{"compound": "Cd₂Sn₂S₃Se", "space_group": "R3m", "method": "TPSSh", "computed smallest direct gap [eV]": 0.564}
{"compound": "Ca2CoO3", "space_group": "Immm", "experiment": "Ca2CoO3 (Cm): volume 19.71 Å³/atom (diffraction)", "method": "HSE06", "V/N [Å³/atom]": 12.3}
{"compound": "Co₂Fe₃", "space_group": "C2/m", "system": "under biaxial strain of +2.4% in the (001) plane, other dimensions fixed", "method": "HSE06", "net magnetization [Bohr magnetons per atom]": 2.54}
{"compound": "LiFeI₄", "space_group": "I4̄", "method": "PET-OMat-S (machine-learned potential)", "V/N [Å³/atom]": 43.3}
{"compound": "TiAuIn", "space_group": "F4̄3m", "method": "LAK", "m_h* (harmonic average over directions) [mₑ]": 0.964}
{"compound": "SrCaCuGa", "space_group": "Amm2", "method": "PET-OMat-S (machine-learned potential)", "remark": "without LO-TO splitting", "highest phonon wavenumber at q = 0 (without LO–TO splitting) [cm⁻¹]": 187}
{"compound": "TaInSeCl4", "space_group": "C2", "method": "r²SCAN", "remark": "without LO-TO splitting", "highest phonon wavenumber at q = 0 (without LO–TO splitting) [cm⁻¹]": 357}
{"compound": "Mg₂CoSn", "space_group": "P6₃/mmc", "system": "uniaxial strain ε = +1% along [112̄0]", "method": "HSE06", "DOS within ~0.2 eV of E_F [states/eV per atom]": 0.400, "strain energy [meV per atom]": 0.549, "longitudinal stress in uniaxial tension (+) or compression (−) [GPa]": 1.044}
{"compound": "TiAg₂", "space_group": "P4/nmm", "method": "r2SCAN+rVV10", "DOS within ~0.2 eV of E_F [states/eV per atom]": 0.496}
{"compound": "Ag₂CdSiTe₄", "space_group": "I4̄2m", "method": "PBEsol", "second-order elastic constant C33 [GPa]": 59.79, "second-order elastic constant C44 [GPa]": 20.81, "Poisson's ratio (Voigt–Reuss–Hill average)": 0.359, "longitudinal sound speed in the polycrystalline material [km s⁻¹]": 3.407, "aggregate shear-wave velocity V_S [km s⁻¹]": 1.598, "elastic Debye temperature θ_D [K]": 171.4}
{"compound": "KScTe2", "space_group": "R-3m", "method": "PBEsol", "computed smallest direct gap [eV]": 1.241}
{"compound": "In₇P₂As₃Sb₂", "space_group": "R3m", "system": "uniaxial strain ε = -2.25% along [11̄00]", "method": "PET-OMat-S (machine-learned potential)", "strain energy [meV per atom]": 2.967, "longitudinal stress in uniaxial tension (+) or compression (−) [GPa]": -1.353}
{"compound": "LiAg₃TiSe₄", "space_group": "P4̄3m", "method": "r2SCAN+D3(BJ)-ATM", "V/N [Å³/atom]": 25.0}
{"compound": "Al₄NPBi₂", "space_group": "Pm", "method": "rSCAN", "DOS within ~0.2 eV of E_F [states/eV per atom]": 0.194}
{"compound": "HfZrNi₄B₄", "space_group": "Cmmm", "method": "HSE06", "computed electronic band gap [eV]": 0.00}
{"compound": "Cs₂YAgBr₆", "space_group": "Fm3̄m", "method": "PBEsol", "computed electronic band gap [eV]": 3.13}
{"compound": "KCuO", "space_group": "I4/mmm", "system": "under biaxial strain of +3% in the (001) plane, other dimensions fixed", "method": "r2SCAN+D3(BJ)", "computed smallest direct gap [eV]": 1.596}
{"compound": "Be₃Mn₃Se₄Te₂", "space_group": "P3m1", "method": "PBEsol", "remark": "not the ground state", "computed electronic band gap [eV]": 0.00}
{"compound": "LiIrBi₂O₆", "space_group": "R3", "system": "-2.4% (112̄0) biaxial strain", "method": "PET-OMat-S (machine-learned potential)", "strain energy [meV per atom]": 4.890, "average of the two in-plane principal stresses (tension taken as positive) [GPa]": -2.539}
{"compound": "Al₂NP", "space_group": "R3m", "system": "external pressure of 2.5 GPa", "method": "vdW-DF2", "V/N [Å³/atom]": 15.5}
{"compound": "TiMo₂", "space_group": "Cmmm", "method": "PET-OMAD-S (machine-learned potential)", "arithmetic mean of the Voigt and Reuss shear moduli [GPa]": 44.15, "VRH Young's modulus [GPa]": 122.9, "Poisson's ratio (Voigt–Reuss–Hill average)": 0.392, "longitudinal sound speed in the polycrystalline material [km s⁻¹]": 5.350, "aggregate shear-wave velocity V_S [km s⁻¹]": 2.253, "elastic Debye temperature θ_D [K]": 305.8}
{"compound": "fluorite-type PtSn₂", "space_group": "Fm3̄m", "system": "-1% (111) biaxial strain", "experiment": "unstrained PtSn2 (Fm-3m): volume 22.25 Å³/atom (diffraction)", "method": "optB88-vdW", "V/N [Å³/atom]": 24.1}
{"compound": "cadmium monoxide (CdO)", "space_group": "P3m1", "experiment": "CdO (Fm-3m): volume 12.94 Å³/atom (diffraction)", "method": "r²SCAN", "V/N [Å³/atom]": 16.3}
{"compound": "NaLa₂TaS₃O₃", "space_group": "Pc", "method": "r²SCAN", "total (electronic + ionic) dielectric constant": 21.7}
{"compound": "CsKIn₂Pb₂", "space_group": "P4mm", "system": "shear strain of +2.25% between the [100] and [001] directions", "method": "LDA", "remark": "doubtful", "DOS within ~0.2 eV of E_F [states/eV per atom]": 0.172}
{"compound": "RuRh", "space_group": "P4/nmm", "method": "r²SCAN", "DOS within ~0.2 eV of E_F [states/eV per atom]": 1.017, "average v_F [10⁵ m/s]": 5.701, "Drude ħω_p (rms average over x, y and z) [eV]": 9.076, "in-plane Drude plasma frequency [eV]": 9.496, "c-axis unscreened plasma energy [eV]": 8.171, "(ρλ)_avg over directions [10⁻¹⁶ Ω m²]": 4.092}
{"compound": "In₂Ga₄AlP₇", "space_group": "Imm2", "method": "PBEsol", "remark": "without LO-TO splitting", "highest phonon wavenumber at q = 0 (without LO–TO splitting) [cm⁻¹]": 442}
{"compound": "Cs₂RbRhF₆", "space_group": "R3̄", "system": "shear strain of +1.5% between the [112̄0] and [0001] directions", "method": "PBEsol", "strain energy [meV per atom]": 0.283, "stress in shear [GPa]": 0.329}
{"compound": "sodium azide (NaN₃)", "space_group": "I4/mcm", "method": "r2SCAN+D3(BJ)", "computed electronic band gap [eV]": 4.14}
{"compound": "NiFe", "space_group": "C2/m", "experiment": "Fe0.5Ni0.5 (alloy, Fm-3m): saturation moment per atom 1.65 μB (magnetisation)", "method": "PBEsol", "net magnetization [Bohr magnetons per atom]": 1.57}
{"compound": "Ruddlesden-Popper dibarium stannate", "system": "+1.6% (001) biaxial strain", "experiment": "unstrained Ba2SnO4 (I4/mmm): volume 16.17 Å³/atom (diffraction)", "method": "rigid-ion Morse (force field)", "V/N [Å³/atom]": 16.7}
{"compound": "Ga2AlBN4", "space_group": "P-42m", "method": "PBEsol", "second-order elastic constant C13 [GPa]": 167.2, "second-order elastic constant C33 [GPa]": 332.7, "second-order elastic constant C44 [GPa]": 186.8, "Poisson's ratio (Voigt–Reuss–Hill average)": 0.243, "Vickers hardness H_V from an empirical formula [GPa]": 21.17, "longitudinal sound speed in the polycrystalline material [km s⁻¹]": 9.038}